r2SCAN meta-GGA predicts that calcium pyroantimonate (Ca2Sb2O7) (#227) has a bulk/shear modulus ratio of 1.56, a longitudinal elastic wave velocity (vl) of 7.61 km/s, a transverse speed of sound of 4.47 km/s, a Debye-averaged speed of sound of 4.96 km/s, a θD of 635 K and a minimum lattice contribution to the thermal conductivity of 1.7 W m⁻¹ K⁻¹. r2SCAN meta-GGA gives magnesium indium sulfide (MgIn2S4) (#91) an average Bader volume of Mg of 5.7 Å^3, an average Bader volume of In of 17.2 Å^3 and an average Bader volume of S of 29.0 Å^3. r2SCAN meta-GGA gives Rh5Si3 (#55) a free-carrier plasma frequency of 2.74 eV, a √⟨v_F²⟩ of 2.70 ×10⁵ m/s, a bulk resistivity × electron mean free path of 19.4 ×10⁻¹⁶ Ω m², a lowest Drude plasma frequency of 2.11 eV, a maximum plasma energy ħω_p of 3.02 eV and a product of bulk resistivity and mean free path (ρ0λ) along the optimal axis of 16.4 ×10⁻¹⁶ Ω m². r2SCAN+rVV10 predicts that molybdenum ditelluride (MoTe2) (#187) has a pressure derivative of the band gap of -104 meV/GPa, a computed bandgap volume deformation potential αV of 3.04 eV, a computed volume deformation potential of the minimum direct band gap of -0.68 eV and a bulk modulus (K) of 29.1 GPa. As measured, MoTe2 (P63/mmc) has a bulk modulus of 39.41 GPa (powder, synchrotron X-ray diffraction in a diamond anvil cell).